Computed values

Q: What does DFT-HSE06 give for a sheet of Ge3Sb6Se2STe9 (remark: doubtful)?
A: The electron affinity is 4.65 eV.

Task: estimate the PBE+rVV10L result for the Ga-I (010) surface (slab thickness = 11.6 Å).
Answer: work function 4.44 eV
Experimentally, Ga (Cmce) has a work function of 4.2 eV.

Q: What does PBE+D4 give for the (101) surface of stishovite (SiO2) in P42/mnm (11.3 Å film)?
A: The electron affinity is 3.36 eV.
Measurements on SiO2 (amorphous) find an electron affinity of 0.9 eV (300 K, approximate).

Task: estimate the RPBE+D3(BJ) result for a 2D form of rhombohedral Sb2SeTe2 in R3m, no. 160 (thickness 1 layer).
Answer: calculated band gap 0.91 eV
When bulk Sb2SeTe2 (alloy, R-3m) is measured, the band gap is 0.42 eV (98 K, FTIR).

Task: estimate the DFT-PBE result for a sheet of In2SeTe.
Answer: calculated band gap 1.16 eV

Task: estimate the optB86b-vdW result for monoclinic W2MoSi6 in C2/m, no. 12.
Answer: calculated band gap 0.00 eV

Task: estimate the DFT-PBEsol result for Zr3CN2 in Immm.
Answer: lattice constant a 3.249 Å, lattice constant b 4.584 Å, lattice constant c 9.755 Å, density 7.171 g/cm³, mean distance to the nearest neighbour 2.289 Å and shortest distance between two atoms 2.287 Å

Q: What does DFT (LDA) give for the (100) surface of CaFe2PAs in I4mm (3.9 Å film) (remark: doubtful)?
A: The ionization energy is 4.89 eV.

Task: estimate the DFT-HSE06 result for the orthorhombic InS (010) surface (slab thickness = 10.7 Å).
Answer: calculated band gap 0.00 eV
When bulk InS (Pnnm) is measured, the band gap is 1.9 eV (single crystal, 300 K, optical measurements).

Task: estimate the DFT-PBE result for triclinic Si4CGe3 in P1, no. 1.
Answer: density of states within about 0.4 eV of the Fermi level 0.097 states/eV per atom

Q: What does PET-OMAD-S (machine-learned potential) give for Te replacing As (Te_As) (next to 3 Mg and 1 Sn) in rhombohedral MgSnAs2 in R3m, no. 160 (1 of 14 replaced)?
A: The substitution energy is -0.54 eV.

Task: estimate the DFT (LDA) result for the cubic LiZn (001) surface in Fd-3m, no. 227 (slab thickness = 4.5 Å).
Answer: mean distance to the nearest neighbour 2.619 Å, distance between the film's outermost nuclei 3.784 Å and shortest distance between two atoms 2.514 Å

Task: estimate the HSE06@PBE result for the t-ZrO2 (100) surface (slab thickness = 21.7 Å).
Answer: calculated band gap 5.50 eV
As measured, bulk ZrO2 (tetragonal, P42/nmc) has a band gap of 5.8 eV.

Task: estimate the AM05 result for Ge replacing In (Ge_In) in CuPt-ordered InAlP2 (1 of 7 replaced) (remark: doubtful).
Answer: net spin moment of the cell 0.405 μB and largest spin moment on one atom 0.055 μB

Task: estimate the MACE-MPA-0 (machine-learned potential) result for monoclinic In2GaAlN4 in Cm, no. 8.
Answer: volume 13.4 Å³ per atom

Q: What does DFT-PBEsol give for Ruddlesden-Popper Ba2PbO4 in I4/mmm, no. 139?
A: The lattice constant a is 4.323 Å, the lattice constant c is 13.26 Å, the density is 7.317 g/cm³, the mean distance to the nearest neighbour is 2.275 Å and the shortest distance between two atoms is 2.160 Å.
As measured, Ba2PbO4 (I4/mmm) has a = 4.305, c = 13.273 Å (K2MgF4 type) and a density of 7.34 g/cm³ (tetragonal).